Within HSE, AgZn₃GaS₅ [P1, No. 1] is found to have a theoretical minimum vertical gap between the valence and conduction bands of 2.80 eV, a theoretical band gap in the presence of spin-orbit coupling of 2.79 eV, a mass density of 4.28 g/cm³ and an energy above the lowest-energy combination of other phases of 12 meV per atom.
Cu₂WO₅ [C2/m, No. 12] was studied in r2SCAN+U, where its theoretical minimum vertical gap between the valence and conduction bands equals 1.96 eV.
AgMg2AlTe4 [I-42m] was studied in HSE, where its theoretical minimum vertical gap between the valence and conduction bands equals 2.68 eV and its theoretical band gap in the presence of spin-orbit coupling equals 2.45 eV.
Within B3LYP, Cu2S [P43212] is found to have a theoretical minimum vertical gap between the valence and conduction bands of 1.75 eV, a mass density of 5.49 g/cm³ and an energy above the lowest-energy combination of other phases of 82 meV per atom. Experimentally, it has a density of 5.93 g/cm³ (tetragonal, quenched high-pressure form, specific gravity). Experimentally, Cu2S (monoclinic low chalcocite, P21/c) has a smallest direct gap of 1.47 eV (nanostructure, film, UV-visible reflectance).
Within r2SCAN+rVV10, Zn₃Al₂Te₆ [C2, No. 5] is found to have a theoretical minimum vertical gap between the valence and conduction bands of 1.96 eV.
LiPN2 [I-42d] was studied in HSE, where its theoretical minimum vertical gap between the valence and conduction bands equals 6.05 eV, its mass density equals 2.96 g/cm³ and its energy above the lowest-energy combination of other phases equals -210 meV per atom.
Within HSE, BiPO₄ [P2₁/m, No. 11] is found to have a theoretical minimum vertical gap between the valence and conduction bands of 5.52 eV.
Within HSE, BaGa₂Sb₂O₇ [R32, No. 155] is found to have a theoretical minimum vertical gap between the valence and conduction bands of 4.69 eV, a theoretical band gap in the presence of spin-orbit coupling of 4.42 eV, a mass density of 4.80 g/cm³ and an energy above the lowest-energy combination of other phases of -4 meV per atom.
BaAgScTe₃ [Cmcm, No. 63] was studied in HSE, where its theoretical minimum vertical gap between the valence and conduction bands equals 1.40 eV.
3R-CuScO₂ was studied in HSE, where its theoretical minimum vertical gap between the valence and conduction bands equals 3.65 eV. Experimentally, CuScO2 (R-3m) has an optical gap of 3.88 eV (3-layer polytype, powder, UV-vis absorption spectra).
Within HSE, GaAl₃P₄ [P4̄3m, No. 215] is found to have a theoretical minimum vertical gap between the valence and conduction bands of 2.31 eV, a mass density of 2.78 g/cm³ and an energy above the lowest-energy combination of other phases of 3 meV per atom.
Within HSE, GeSiO₄ [P3₁21, No. 152] is found to have a theoretical minimum vertical gap between the valence and conduction bands of 6.61 eV and a theoretical band gap in the presence of spin-orbit coupling of 6.51 eV.
Within r²SCAN, ZnSe is found to have a theoretical minimum vertical gap between the valence and conduction bands of 1.87 eV. In experiments on ZnSe (F-43m), the band gap is 2.7 eV (p-type).
Within HSE, CsVN₂ [Fd3̄m, No. 227] is found to have a theoretical minimum vertical gap between the valence and conduction bands of 1.28 eV.
Li2ZnGeO4 [Pc] was studied in r2SCANh, where its theoretical minimum vertical gap between the valence and conduction bands equals 4.83 eV, its theoretical band gap in the presence of spin-orbit coupling equals 4.83 eV, its mass density equals 4.19 g/cm³ and its energy above the lowest-energy combination of other phases equals -37 meV per atom.
Within HSE, ZnGaAlTe₄ [I4̄, No. 82] is found to have a theoretical minimum vertical gap between the valence and conduction bands of 2.00 eV.
Within HSE, Zn₂Ge₃O₈ [P4₃32, No. 212] is found to have a theoretical minimum vertical gap between the valence and conduction bands of 4.64 eV, a theoretical band gap in the presence of spin-orbit coupling of 4.60 eV, a mass density of 5.68 g/cm³ and an energy above the lowest-energy combination of other phases of 7 meV per atom. In experiments on it, the density is 5.72 g/cm³ (ordered spinel, X-ray density).
GaAl4Sb5 [R3m] was studied in HSE, where its theoretical minimum vertical gap between the valence and conduction bands equals 1.33 eV, its theoretical band gap in the presence of spin-orbit coupling equals 1.11 eV, its mass density equals 4.46 g/cm³ and its energy above the lowest-energy combination of other phases equals 1 meV per atom. In experiments on Al0.8Ga0.2Sb (alloy, F-43m), the band gap is 1.49 eV (300 K, cast ingot, p-type 8.6e17 to 2.8e18 cm-3, optical).
Within HSE, Ba₃Ga₃N₅ [C2/c, No. 15] is found to have a theoretical minimum vertical gap between the valence and conduction bands of 2.59 eV.
La₂SnO₅ [P2₁/c, No. 14] was studied in HSE, where its theoretical minimum vertical gap between the valence and conduction bands equals 3.38 eV and its theoretical band gap in the presence of spin-orbit coupling equals 3.36 eV.
Within HSE, InVO₄-III is found to have a theoretical minimum vertical gap between the valence and conduction bands of 4.71 eV and a theoretical band gap in the presence of spin-orbit coupling of 4.71 eV.
wurtzite-stannite Cu₂CdGeS₄ [Pmn2₁, No. 31] was studied in HSE, where its theoretical minimum vertical gap between the valence and conduction bands equals 1.72 eV, its mass density equals 4.54 g/cm³ and its energy above the lowest-energy combination of other phases equals -19 meV per atom. Experimentally, it has a band gap of 2.0 eV (wurtz-stannite, 300 K, average or recommended value) and a density of 4.6 g/cm³ (orthorhombic, from X-ray cell).
Within HSE, Mg3Al2S6 [R3] is found to have a theoretical minimum vertical gap between the valence and conduction bands of 4.13 eV.
Within r2SCAN0, Ruddlesden–Popper Ba₃Zr₂O₇ is found to have a theoretical minimum vertical gap between the valence and conduction bands of 6.03 eV, a mass density of 6.17 g/cm³ and an energy above the lowest-energy combination of other phases of -1 meV per atom.
Within HSE, Ge₂Te₃ [R3̄, No. 148] is found to have a theoretical minimum vertical gap between the valence and conduction bands of 1.90 eV, a theoretical band gap in the presence of spin-orbit coupling of 1.64 eV, a mass density of 4.58 g/cm³ and an energy above the lowest-energy combination of other phases of 10 meV per atom.
Within HSE, Ba3In2Te2S4 [Imm2] is found to have a theoretical minimum vertical gap between the valence and conduction bands of 2.40 eV.
Within HSE, Mg₅NiO₆ [C2/m, No. 12] is found to have a theoretical minimum vertical gap between the valence and conduction bands of 5.70 eV.
AgGe₂Te₃ [P1̄, No. 2] was studied in HSE, where its theoretical minimum vertical gap between the valence and conduction bands equals 1.10 eV.
Within r2SCAN+U, double perovskite Ba₂MnWO₆ [Fm3̄m, No. 225] is found to have a theoretical minimum vertical gap between the valence and conduction bands of 2.43 eV and a theoretical band gap in the presence of spin-orbit coupling of 2.40 eV.
Within HSE, KNb3O8 [P21/c] is found to have a theoretical minimum vertical gap between the valence and conduction bands of 4.60 eV, a theoretical band gap in the presence of spin-orbit coupling of 4.56 eV, a mass density of 4.60 g/cm³ and an energy above the lowest-energy combination of other phases of 51 meV per atom. When KNb3O8 (Cmcm) is measured, the band gap is 3.7 eV (powder).
Ca₄SbBr₅ [Cmmm, No. 65] was studied in HSE, where its theoretical minimum vertical gap between the valence and conduction bands equals 2.50 eV.
Within HSE, RbVO3 [Pbcm] is found to have a theoretical minimum vertical gap between the valence and conduction bands of 4.83 eV, a mass density of 3.42 g/cm³ and an energy above the lowest-energy combination of other phases of -24 meV per atom. In experiments on it, the band gap is 3.1 eV (powder, 295 K, diffuse reflectance).